Computed values

| compound | space group | system | method | remark | result | expt. |
|---|---|---|---|---|---|---|
| Cd1 O3 Ti1 | R-3c | - | DFT (PBEsol) | - | calculated band gap 2.11 eV | Cd1 O3 Ti1 (Pnma): band gap 2.8 eV (powder, diffuse reflectance) |
| S1 Zn1 | P63mc | - | SevenNet-l3i5 (machine-learned potential) | - | volume 20.2 Å³/atom | S1 Zn1 (10-layer polytype, P63mc): volume 19.76 Å³/atom (diffraction) |
| CoNiC2 | P4/mmm | - | AM05 | - | net magnetic moment 0.22 μB/atom | - |
| Ba2 O6 Sn1 Zr1 | P4/mmm | - | DFT (PBEsol) | - | volume 14.3 Å³/atom | - |
| MnFe2Pd4Ni5 | Pmm2 | - | SevenNet-l3i5 (machine-learned potential) | - | shear modulus (Hill average) 72.36 GPa; Young's modulus (Hill average) 192.9 GPa; Poisson's ratio (Hill average) 0.333; longitudinal speed of sound in a polycrystal 5.463 km/s; transverse speed of sound in a polycrystal 2.734 km/s; elastic Debye temperature 391.8 K | - |
| Fe1 Zn13 | C2/m | (001) biaxial strain, ε = +1% | MACE-MPA-0 (machine-learned potential) | - | volume 14.7 Å³/atom | unstrained Fe1 Zn13 (C2/m): volume 14.66 Å³/atom (293 K, diffraction) |
| Ca2 H6 Hg1 | I4/mmm | - | AM05 | doubtful: it includes the strain energy of another functional's geometry | formation energy -0.17 eV/atom | - |
| O6 Pb2 Sn1 Ti1 | P4mm | (001) biaxial strain, ε = -2% | DFT (PBEsol) | - | strain normal to the (001) plane 4.173 % | - |
| InSbSTe2 | - | sheet | PW91 | - | calculated band gap 0.56 eV | - |
| Ag3 Al1 Cu3 Sn1 | Pm | - | DFT (PBE) | - | density of states within about 0.2 eV of the Fermi level 0.289 states/eV per atom | - |
| C1 Ge7 | P-43m | - | r2SCAN meta-GGA | - | lowest optical phonon at the zone centre (negative if imaginary) 93.16 cm⁻¹ | - |
| C1 Ti1 Zr2 | P63/mmc | (0001) biaxial strain, ε = +0.8% | DFT-LDA | - | density of states within about 0.2 eV of the Fermi level 0.639 states/eV per atom | - |